Experiment gives Zn2In2O5 (phase not stated) a band gap of 2.8 eV (n-type conducting).
Task: estimate the HSE result for Zn2In2O5 (R3m, rhombohedral).
Answer: theoretical min. direct gap 2.46 eV and theoretical band gap in the presence of spin-orbit coupling 2.45 eV

As measured, ZrSe3 (P21/m) has an optical gap of 1.1 eV (for indirect transitions, at room temperature, from a Tauc plot of absorption, on a single crystal).
Q: What does HSE give for ZrSe3 (P21/m)?
A: The theoretical min. direct gap is 1.10 eV and the theoretical band gap in the presence of spin-orbit coupling is 0.63 eV.

Q: What does HSE give for TiSn(BO3)2 (R-3)?
A: The theoretical min. direct gap is 3.23 eV and the theoretical band gap in the presence of spin-orbit coupling is 3.16 eV.

Task: estimate the HSE result for La3MnFeS7 (P63, hexagonal).
Answer: theoretical min. direct gap 2.33 eV

Task: estimate the HSE result for Cu2B2Se3S (C2, monoclinic).
Answer: theoretical min. direct gap 2.36 eV, volumetric mass density 5.34 g cm⁻³ and ΔE vs. competing phases 6 meV atom⁻¹

Task: estimate the HSE result for Ca10(PO4)6Se (P-3, trigonal).
Answer: theoretical min. direct gap 4.97 eV

Q: What does HSE give for BaB2Se4 (Cccm, orthorhombic)?
A: The theoretical min. direct gap is 2.67 eV and the theoretical band gap in the presence of spin-orbit coupling is 2.39 eV.

Task: estimate the HSE result for AgMnF6 (P-1, triclinic).
Answer: theoretical min. direct gap 2.46 eV, volumetric mass density 4.22 g cm⁻³ and ΔE vs. competing phases -54 meV atom⁻¹

Task: estimate the r²SCAN result for MgNi2O3 (P-3m1, trigonal).
Answer: theoretical min. direct gap 2.86 eV

Q: What does HSE give for silver chromium disulfide (R3m, rhombohedral)?
A: The theoretical min. direct gap is 2.57 eV and the theoretical band gap in the presence of spin-orbit coupling is 2.00 eV.

Task: estimate the rev-vdW-DF2 result for ordered AgI1.5Br0.5 (P-1, triclinic).
Answer: theoretical min. direct gap 0.86 eV

Q: What does r²SCAN give for Ruddlesden-Popper dibarium stannate?
A: The theoretical min. direct gap is 3.79 eV.